Calculated properties

As measured, bulk BiSb3Te6 (alloy, R-3m) has a band gap of 0.17 eV (FTIR absorption edge). We ran HSEsol on a sheet of BiSb3Te6 (Pm, No. 6) (2 ML) and found that its computed smallest valence-to-conduction band gap at the same k-point is 0.662 eV. We ran DFT-PBEsol on BiSi2NbO8 (I-4m2, No. 119) and found that its lattice parameter a is 6.808 Å and its c is 5.975 Å. Experimentally, NaBr (Fm-3m) has a band gap of 7.1 eV. We ran DFT-r2SCAN on rock-salt sodium bromide and found that its computed smallest valence-to-conduction band gap at the same k-point is 5.023 eV. When Ba2CaHf2ZrO9 (Amm2, No. 38) is calculated with DFT-PBEsol, the heat of formation is -3.59 eV per atom.